DFT results

- barium titanium vanadium oxide (BaTiV₂O₈) (space group C2/m): SevenNet-l3i5+D3(BJ) (machine-learned potential) polycrystalline shear modulus in the Voigt-Reuss-Hill approximation 27.69 GPa, VRH-averaged elastic modulus E 69.66 GPa, Hill-averaged Poisson ratio 0.258, v_L (polycrystal) 4.796 km s⁻¹, speed of sound (shear waves, polycrystal) 2.741 km s⁻¹, θ_D^el 363.0 K
- intermetallic MgScZnGa (space group Pmmm): DFT (PBEsol) softest optical mode frequency at q = 0 (negative if unstable) 78.21 cm⁻¹
- VTi2SiC4 (space group P3m1), -1% uniaxial strain along [11-20]: r2SCAN meta-GGA unit-cell parameter a 3.211 angstrom, cell length c 10.72 angstrom, ρ_calc 3.890 g/cm³, average nearest-neighbor distance 1.944 angstrom, shortest Si–neighbor distance in the first coordination shell 1.878 angstrom, maximum first-shell Si–neighbour separation r_max 1.947 angstrom
- intermetallic Ru₂CuAl (space group Pmmm): PET-OMAD-S (machine-learned potential) bulk modulus K 217 GPa
- magnesium sulfide (MgS) (space group P6₃mc): r2SCAN meta-GGA (remark: without LO-TO splitting) highest optical phonon frequency at Γ 425 cm⁻¹ [measured: MgS (Fm-3m): highest zone-centre phonon 240 cm⁻¹ (infrared spectroscopy)]
- In₃Al₃NP₅ (space group P3m1), at 4.5 GPa: PET-OMat-S (machine-learned potential) softest optical mode frequency at q = 0 (negative if unstable) 35.34 cm⁻¹
- tantalum cobalt boride (TaCo₂B₄) (space group Immm): DFT (PBEsol) ΔE_f -0.59 eV atom⁻¹
- intermetallic HfPdZn₄ (space group P4/mmm): N12 (remark: without LO-TO splitting) highest optical phonon frequency at Γ 181 cm⁻¹
- ZnIn₃PTe₄ (space group P1): HSE06 hybrid DFT theoretical electronic band gap 1.59 eV
- lanthanum indium bismuth telluride (LaIn₂BiTe₄) (space group P2/m): r2SCAN meta-GGA ΔE_f -0.75 eV atom⁻¹
- intermetallic Ni₈Li₃Cu (space group P3̄m1): r2SCAN meta-GGA atomic volume 10.9 Å^3/atom
- Te2Se (space group P63mc), at 1.5 GPa: BEEF-vdW atomic volume 30.5 Å^3/atom